Computed values

Compound & Symmetry & System & Theory & Remark & Result & expt. \\
\hline
ErBaPI2 & P-6m2 & under 6 GPa pressure & HSE06 & - & magnetic moment 0.60 Bohr magnetons per atom & - \\
GaAl3Sb4 & P-4m2 & - & PET-MAD-S 1.6 (machine-learned potential) & - & V/N 29.4 Å³/atom & - \\
TiSnF8 & - & atomically thin sheet & HSEsol & - & calculated electronic band gap 6.06 eV & - \\
MgCdHgSe3 & P3m1 & +1.6% isotropic strain within the (11-20) plane & mBJ & - & directionally averaged hole effective mass (harmonic mean) 0.363 m_0 & - \\
cubic strontium titanate & Pm-3m & under biaxial strain of +2.4% in the (110) plane, other dimensions fixed & rigid-ion Morse (force field) & without LO-TO splitting & top zone-centre optical mode 661 cm-1 & unstrained SrTiO3 (cubic perovskite, Pm-3m): highest zone-centre phonon 544 cm⁻¹ (single crystal, 300 K, infrared ellipsometry) \\
Sn9C & Cm & - & PET-OMAD-S (machine-learned potential) & - & formation enthalpy 0.28 eV per atom & - \\
orthorhombic perovskite barium titanate & - & under uniaxial strain of +1.5% in the [001] direction & PBEsol & without LO-TO splitting & top zone-centre optical mode 538 cm-1 & unstrained BaTiO3 (Amm2): highest zone-centre phonon 532 cm⁻¹ (Raman scattering) \\
Fe4MnNi2 & R-3m & - & WC & - & DOS within ~0.2 eV of EF 1.631 states/eV per atom; spin polarisation of the electronic states near the Fermi level -18.09 %; largest on-site spin moment 2.488 Bohr magnetons & - \\
SrCaO2 & R-3m & -2.4% uniaxial strain along [0001] & PBE & - & directionally averaged hole effective mass (harmonic mean) 0.862 m_0; strain energy 4.409 meV atom⁻¹; σ_uniaxial (tensile > 0) -3.653 GPa & - \\
WTiSi2 & Pmc21 & - & LAK & doubtful: it includes the strain energy of another functional's geometry & formation enthalpy -0.28 eV per atom & - \\
AlSc2Ga3N6 & P3m1 & - & PBE & - & directionally averaged hole effective mass (harmonic mean) 0.692 m_0 & - \\
TaNbS5 & Pm & - & PBE & - & V/N 24.7 Å³/atom & - \\
ErTlSe2 & R-3m & - & PBEsol & - & V/N 27.3 Å³/atom & - \\
HfSnSe10 & - & sheet & PBE & - & WF 5.23 eV & - \\
CaIr2 & Fd-3m & on the lattice of SrIr2 & WC & - & DOS within ~0.2 eV of EF 1.110 states/eV per atom & - \\
rock-salt HfN & Fm-3m & - & PBE & - & lattice constant a 4.542 Å; density ρ 13.64 g/cm³; mean nearest-neighbour distance 2.271 Å & a = 4.52 Å (experimental value quoted from Structure Reports), density 13.9 g/cm³ (cubic) \\
CoFe & Cm & under uniaxial strain of +2.4% in the [100] direction & LDA & - & magnetic moment 2.21 Bohr magnetons per atom & unstrained CoFe (phase not stated): saturation moment per atom 2.4 μB (293 K) \\
L12 Pt3Sn & Pm-3m & - & WC & - & DOS within ~0.2 eV of EF 0.310 states/eV per atom; average electron speed at the Fermi level 3.027 10⁵ m/s & - \\
Y2InGaO6 & P-6m2 & under 3 GPa pressure & PET-OMAD-S (machine-learned potential) & - & V/N 12.9 Å³/atom & - \\
titanium digermanide & P6/mmm & - & PBE & - & average electron speed at the Fermi level 5.352 10⁵ m/s; total energy with respect to the Immm structure 187.6 meV atom⁻¹ & - \\
ZnGePAs & I212121 & -2% uniaxial strain along [010] & HSE06@PBE & - & calculated electronic band gap 1.26 eV & - \\
Sn3GeSi2N8 & Pm & under uniaxial strain of -2% in the [001] direction & HSE06@PBE & - & calculated electronic band gap 2.38 eV & - \\
rock-salt vanadium carbide & - & under 12 GPa pressure & r²SCAN & without LO-TO splitting & top zone-centre optical mode 570 cm-1 & - \\
HfZr & Cmmm & at 4.5 GPa & PET-OMAD-S (machine-learned potential) & - & V/N 20.7 Å³/atom & - \\
In2PAs & P-4m2 & +1.5% isotropic strain within the (001) plane & PBEsol & - & V/N 27.0 Å³/atom & - \\
TaSi5C3Ge3 & Pm & - & PET-OMat-S (machine-learned potential) & without LO-TO splitting & top zone-centre optical mode 788 cm-1 & - \\
BiSbSe3 & Immm & - & PBE & - & V/N 27.7 Å³/atom & - \\
cesium dichloroiodide & R-3m & - & LDA & - & V/N 31.4 Å³/atom & volume 35.27 Å³/atom (diffraction) \\
B2NP & P-6m2 & - & PBE+D3(BJ) & - & formation enthalpy 0.18 eV per atom & - \\
WMo3S8 & Imm2 & - & GFN1-xTB (tight binding) & doubtful: it relaxed to a cell whose proportions differ from the given one's by over 8% & lowest optical phonon frequency at Γ (imaginary shown as negative) 21.63 cm-1 & - \\
Li6TeO6 & R-3 & - & HSE06@PBE & - & calculated electronic band gap 4.92 eV & - \\
RuSn2 & I4/mcm & - & PBEsol & - & DOS within ~0.2 eV of EF 0.659 states/eV per atom & - \\